At the PBEsol level, TiRhAl₂ [I4/mmm] (in the TiCoAl₂ lattice) shows a net magnetic moment of 0.32 μB per atom.
At the revPBE level, Ni (nickel) [Fm3̄m] shows a volume of 11.1 Å³ per atom. As measured, it has a volume of 10.94 Å³/atom (diffraction).
According to PBEsol, RbBe₂BO₃F₂ [R32] has a volume of 12.6 Å³ per atom. In experiments on it, the volume is 12.53 Å³/atom (293 K, diffraction).
According to rev-vdW-DF2, ScGe₂SbS₅ [P3m1] (ε_biax = -2% in the (0001) plane) has a volume of 20.8 Å³ per atom.
At the MACE-MPA-0 (machine-learned potential) level, Ti₅CN₄ [C2/m] shows a bulk modulus of 265 GPa.
At the PET-MAD-S 1.6 (machine-learned potential) level, Mg₅In₂ [C2/m] (ε_biax = +1% in the (100) plane) (remark: doubtful) shows an energy relative to the unstrained cell of 1.102 meV/atom and a mean in-plane stress, positive in tension of 0.772 GPa.
At the PBE level, Nb₂Co₃Si [P6₃/mmc] shows a formation energy of -0.46 eV per atom.
According to PBE+D3(BJ), TaSnSe4 [P-3m1] has a volume of 23.3 Å³ per atom.
According to r²SCAN, a 2D slab of GaNbO₂Se₂ (remark: doubtful) has an electron affinity of 4.30 eV.
According to PBE, layered lithium cobalt oxide [R3̄m] (+1.5% strain along the [0001] axis, no transverse cell relaxation) has a lowest optical phonon at the zone centre (negative if imaginary) of 206.2 cm⁻¹.
According to rev-vdW-DF2, Pb₈S₂Se₅Te [Pm] has a density of 7.958 g/cm³, a mean distance to the nearest neighbour of 3.030 Å, a lattice constant a of 8.718 Å, a lattice constant b of 4.361 Å, a lattice constant c of 12.32 Å and a β of the conventional cell of 90.02 °.
According to r²SCAN, MnV [P6̄m2] has a net magnetic moment of 1.30 μB per atom.
At the PBE level, Ge₃Si₇ [Cm] (+2% biaxial strain parallel to (100), zero out-of-plane strain) shows a mean electron effective mass of 0.26 electron masses.
According to r²SCAN, CsBiF₄ [R3̄m] ([0001]–[11̄00] shear strain: +1.5%) has a mean distance to the nearest neighbour of 2.427 Å, a shortest distance from Cs to its first shell of neighbours of 2.928 Å and a longest distance from Cs to its first shell of neighbours of 2.956 Å.
According to PBEsol, Bi₂RuFeO₆ [R3] (ε_biax = +3% in the (0001) plane) has a volume of 12.2 Å³ per atom.
At the GFN1-xTB (tight binding) level, TiO2 [P3221] (+2.4% biaxial strain in the (0001) plane) (remark: doubtful) shows a hole mass (harmonic mean over directions) of 2.430 m_e. In experiments on unstrained TiO2 (anatase, I41/amd), the hole mass is 0.8 m_e.